Computed values

At the HSE06@PBE level, a 2D sheet of W2MoSe6 shows a theoretical band gap of 2.16 eV. As measured, CdInGaS4 (phase not stated) has a band gap of 2.58 eV (single crystal, 20 K, indirect, optical absorption edge). At the HSE06 level, orthorhombic CdInGaS4 (P222) shows a theoretical band gap of 2.60 eV. At the revPBE level, calcium metagermanate perovskite (Pnma) shows a theoretical band gap of 1.71 eV. According to HSE06@PBE, hexagonal In2PI (P-6m2) (at a pressure of 1 GPa) has a theoretical band gap of 0.68 eV. At the r2SCAN+rVV10 level, monoclinic Ag2GeO2 (C2/c) (uniaxially strained by +3% along [001]) shows a theoretical band gap of 1.62 eV. According to HSE06@PBE, CdMg2ZnO4 (Amm2) (+2.4% biaxial strain in the (001) plane) has a theoretical band gap of 3.00 eV. According to WC, tetragonal MnFePt3Ni3 (P-4m2) has a theoretical band gap of 0.00 eV. At the r²SCAN level, orthorhombic Sn2SiGeO8 (Imm2) shows a theoretical band gap of 2.50 eV. When PbSnO3 (Fd-3m) at ambient pressure is measured, the band gap is 2.8 eV (powder, UV-vis diffuse reflectance). At the MS2 level, cubic perovskite lead metastannate (Pm-3m) (at a pressure of 2.5 GPa) shows a theoretical band gap of 2.24 eV. According to r²SCAN, β′-NbRu (+3.6% [110]/[001] shear strain) has a theoretical band gap of 0.00 eV. At the r²SCAN level, TiBiCo2O6 (R3) shows a theoretical band gap of 0.00 eV. According to LDA, tetragonal GaGeSbSe4 (I-4m2) (at a pressure of 1.5 GPa) has a theoretical band gap of 0.00 eV. At the PBEsol level, Na2Mg2CS (P4mm) (-1.5% biaxial strain in the (001) plane) shows a theoretical band gap of 0.76 eV. When unstrained KTa0.5Nb0.5O3 (alloy) is measured, the band gap is 3.6 eV. At the r2SCAN+D3(BJ)-ATM level, tetragonal K2TaNbO6 (P4/mmm) (+3.6% [001]/[100] shear strain) shows a theoretical band gap of 1.98 eV. According to HSE06, hexagonal lanthanum mononitride (P6_3mc) (constrained to the AcN lattice) has a theoretical band gap of 2.22 eV. Experiment gives unstrained AgF (Fm-3m) a band gap of 2.8 eV. At the LDA level, B1 argentous fluoride (under uniaxial strain of +2.4% in the [001] direction, other dimensions fixed) shows a theoretical band gap of 0.00 eV. According to revPBE+D3(BJ), Bi3SbSe6 (R3m) (remark: doubtful: the gap is so narrow that the bands may be crossed or inverted) has a theoretical band gap of 0.10 eV. In experiments on unstrained LiCl (NaCl structure, Fm-3m), the band gap is 9.5 eV (approximate value). At the r2SCAN+SOC level, cubic lithium chloride (Fm-3m) (constrained to the LiBr lattice) shows a theoretical band gap of 6.13 eV. According to HSE06@PBE, orthorhombic ordered Na0.25Li0.75H (Pmmm) ((100) in-plane biaxial strain of +1.5%) has a theoretical band gap of 4.25 eV. At the LDA level, Cs4TiGeCl12 (R-3m) (at 8 GPa) shows a theoretical band gap of 1.91 eV. In experiments on PbS0.5Se0.5 (alloy, Fm-3m), the band gap is 0.33 eV (300 K). According to HSE06, Pb2SSe (P2/m) has a theoretical band gap of 0.71 eV. Experiment gives HfSiO4 (amorphous) a band gap of 6.0 eV. According to B3LYP+D3(BJ), monoclinic hafnium(IV) silicate (P2_1) has a theoretical band gap of 6.54 eV. At the GLLB-SC level, monoclinic InScO3 (C2/m) shows a theoretical band gap of 5.50 eV. At the GLLB-SC level, trigonal caesium hexafluorozirconate (P-3m1) shows a theoretical band gap of 11.28 eV.